MgCdZnO$_3$ (P3m1, no. 156), +3% uniaxial strain parallel to [0001]; PBE+D3 (remark: without LO-TO splitting); highest phonon wavenumber at q = 0 (without LO–TO splitting): 578 1/cm
Sb2S3, sheet; HSE06@PBE; calculated E$_g$ (direct): 1.465 eV
GaP (R-3m); GGA-PBEsol; energy difference ΔE with respect to the zincblende phase: 128.4 meV/atom
Ca$_2$ZnN$_2$ (I4/mmm, no. 139), [110] axis strained by +2.4%, remaining dimensions unchanged; HSE06@PBE; calculated bandgap: 1.79 eV [lab value: unstrained Ca2ZnN2 (crystalline Ca2ZnN2, I4/mmm): band gap 1.6 eV (powder)]
HfTiAs$_2$Br$_2$, freestanding sheet, +1% in-plane biaxial strain; LAK (remark: doubtful); conduction band minimum below the vacuum level: 3.75 eV
Ta$_5$TiC$_6$ (C2/m, no. 12), +3% equibiaxial strain in (001); GGA-PBEsol; electronic DOS in a window of about ±0.4 eV centered on the Fermi energy: 0.327 states/eV per atom; elastic strain energy: 36.77 meV/atom; direction-averaged in-plane stress σ$_{ip}$ (positive for tension): 17.59 GPa
β-Si$_3$N$_4$, pressure: 8 GPa; GFN1-xTB (tight binding); calculated E$_g$ (direct): 5.447 eV [lab value: Si3N4 (cubic spinel, Fd-3m) at ambient pressure: band gap 4.8 eV (powder, soft X-ray absorption and emission spectroscopy)]
Ba$_4$AlSn$_3$ (Pmm2, no. 25), +2.4% equibiaxial strain in (001); PET-MAD-S 1.6 (machine-learned potential); elastic strain energy: 7.907 meV/atom; direction-averaged in-plane stress σ$_{ip}$ (positive for tension): 1.305 GPa
Al$_2$SbBr (P-6m2, no. 187), fixed Ga$_2$SbBr cell; rev-vdW-DF2; electronic DOS in a window of about ±0.2 eV centered on the Fermi energy: 0.233 states/eV per atom
HfNiSi$_4$ (R-3m, no. 166); PET-OMat-S (machine-learned potential); formation energy: -0.35 eV per atom
ZrHfO$_4$ (Cmmm, no. 65); GGA-PBE; bulk modulus: 207 GPa
YAlN$_2$ (R3m, no. 160); PET-OMAD-S (machine-learned potential); G$_{Hill}$: 40.91 GPa; Hill-averaged Young's modulus: 111.3 GPa; stiffness matrix element C11: 198.3 GPa; stiffness matrix element C12: 82.02 GPa; stiffness matrix element C13: 91.40 GPa; stiffness matrix element C33: 287.4 GPa